DFT results

When HfZr2Fe9 (No. 166) is calculated with r2SCAN meta-GGA, the Hf 5d PDOS per atom integrated over occupied states is 3.1, the normalized first moment of the occupied Hf 5d projected density of states about EF is -2.42 eV, the Zr 4d PDOS per atom integrated over occupied states is 3.2, the normalized first moment of the occupied Zr 4d projected density of states about EF is -2.31 eV, the Fe 3d PDOS per atom integrated over occupied states is 6.8 and the normalized first moment of the occupied Fe 3d projected density of states about EF is -2.47 eV.
We ran r2SCAN+rVV10 shifted to the HSE06 gap on trigonal GeSb4Te7 and found that its refractive index perpendicular to the c axis at 589 nm is 4.61 and its refractive index at 589 nm for light polarized along c is 5.71.
We ran r2SCAN+rVV10 on the 121Sb Mössbauer parameters of La2Sc2Sb2P (No. 139) and found that its δIS (Sb, rel. to InSb) is 1.39 mm/s, its e²qQ for Sb is 1.07 mm/s, its electric field gradient Vzz at Sb is -2.45 ×10²¹ V/m² and its asymmetry parameter η of the Sb EFG tensor is 0.00.
When MoCoGa (No. 216) is calculated with r2SCAN+SOC, the valence-band spin-splitting energy is 32 meV, the spin splitting of the conduction band is 6 meV and the SOC-induced spin-splitting parameter α (conduction band) is 1.1 eV Å.
We ran r2SCAN meta-GGA on Mg3HfPd4 (I4/mmm) and found that its optical dielectric constant (real part, 633 nm) is -6.5 and its imaginary relative permittivity (2nk) at 633 nm is 10.
We ran r2SCAN meta-GGA on Zr3Ni2Ga4 (No. 12) and found that its plasma frequency ωp is 2.60 eV, its √⟨v_F²⟩ is 2.93 ×10⁵ m/s, its interconnect figure of merit ρλ is 23.4 ×10⁻¹⁶ Ω m², its minimum plasma frequency is 1.97 eV, its largest intraband plasma frequency is 2.93 eV and its best-axis ρλ is 18.2 ×10⁻¹⁶ Ω m².
We ran r2SCAN meta-GGA on NaAlSn2F8 (No. 2) and found that its splitting of the top two valence bands is 0.38 eV.
When NiRhSe6 (No. 2) is calculated with r2SCAN meta-GGA, the E_f is -0.25 eV/atom.
When Ac3PtO6 (No. 10) is calculated with r2SCAN meta-GGA, the E_f is -2.91 eV/atom.
When Sr2Ca7 (No. 162) is calculated with r2SCAN meta-GGA, the average QTAIM charge of Sr is 0.72 e and the average QTAIM charge of Ca is -0.21 e.
When Ag2CdSiS4 (No. 121) is calculated with r2SCAN shifted to the HSE06 gap, the zero-frequency electronic refractive index is 2.37, the electronic part of the relative permittivity (εel) is 5.61, the index of refraction at 589 nm is 2.52, the static electronic birefringence is 0.041, the birefringence (λ = 589 nm) is 0.021 and the direct absorption edge (α = 1 μm⁻¹) is 2.31 eV.
When K2AcPuSe4 (No. 10) is calculated with r2SCAN+rVV10, the hole effective mass along the b axis is 1.1 m_e, the hole effective mass along the a axis is 3.3 m_e and the hole effective mass mh* normal to the (001) plane is 17 m_e.
We ran r2SCAN+rVV10 on SrZn2Sb2 (No. 62) and found that its Zn 3d PDOS per atom integrated over occupied states is 10, its occupied Zn 3d band center relative to the valence band maximum is -7.82 eV, its Sb 5s PDOS per atom integrated over occupied states is 1.8, its occupied Sb 5s band center relative to the valence band maximum is -9.66 eV, its Sb 5p PDOS per atom integrated over occupied states is 4.7 and its occupied Sb 5p band center relative to the valence band maximum is -2.78 eV.
We ran r2SCAN meta-GGA on Sr2Pd2Ge (No. 43) and found that its elastic shear modulus is 24.1 GPa, its Young modulus is 63.2 GPa, its Poisson's ratio ν is 0.31, its density is 6.40 g/cm³, its bulk modulus is 56.3 GPa and its universal anisotropy factor AU is 0.27.
When Ca2CdSb2 (Pnma) is measured, the volume is 29.25 Å³/atom (120 K, diffraction). When Ca2CdSb2 (Pnma) is calculated with r2SCAN+rVV10, the volume per atom is 29.3 Å³ per atom.
When AgSb6Te10 (No. 166) is calculated with r2SCAN+rVV10, the density of states at the Fermi energy is 0.27 per eV per atom.
When Fe2CoPd9 (No. 123) is calculated with r2SCAN meta-GGA (remark: metallic, and in good metals electrons carry most of the heat), the bulk-to-shear modulus ratio is 2.76, the longitudinal speed of sound is 5.01 km s⁻¹, the transverse sound velocity is 2.47 km s⁻¹, the average sound velocity is 2.78 km s⁻¹, the θD is 340 K and the minimum lattice contribution to the thermal conductivity is 0.94 W/mK.
When NaTlRuF6 (No. 149) is calculated with HSE06 hybrid DFT, the calculated direct band gap is 2.33 eV.
We ran HSE06 hybrid DFT on RbNaMgBr4 (P21/m) and found that its calculated E_gap is 5.23 eV.
We ran r2SCAN meta-GGA on TlAgNpS3 (Cmcm) and found that its valence-band separation Ev1 − Ev2 within the VBM spin channel is 0.10 eV.
We ran r2SCAN meta-GGA on URu2Al10 (No. 63) and found that its dNN(Ru–Al) is 2.56 Å, its distance between nearest aluminum atoms is 2.63 Å and its dNN(U–Al) is 3.15 Å.
We ran r2SCAN+rVV10 on K2PuCl4F2 (No. 12) and found that its DOS effective mass md* of the conduction band is 16 m_e, its effective density of states at the conduction band edge at 300 K is 1.6e+21 cm⁻³, its gap to the next-higher conduction band in the same spin channel is 0.08 eV, its opposite-spin CB edge relative to the overall CB minimum is 1.21 eV, its effective mass of a hole (m*h) is 6.5 m_e and its mdh* is 6.6 m_e.
We ran r2SCAN meta-GGA on Pd2AgSb (No. 225) and found that its average QTAIM charge of Pd is -0.26 e, its average QTAIM charge of Ag is 0.11 e and its average QTAIM charge of Sb is 0.42 e.
We ran r2SCAN meta-GGA on YRuP (No. 189) and found that its optical dielectric constant (real part, 633 nm) is 9.5 and its imaginary relative permittivity (2nk) at 633 nm is 18.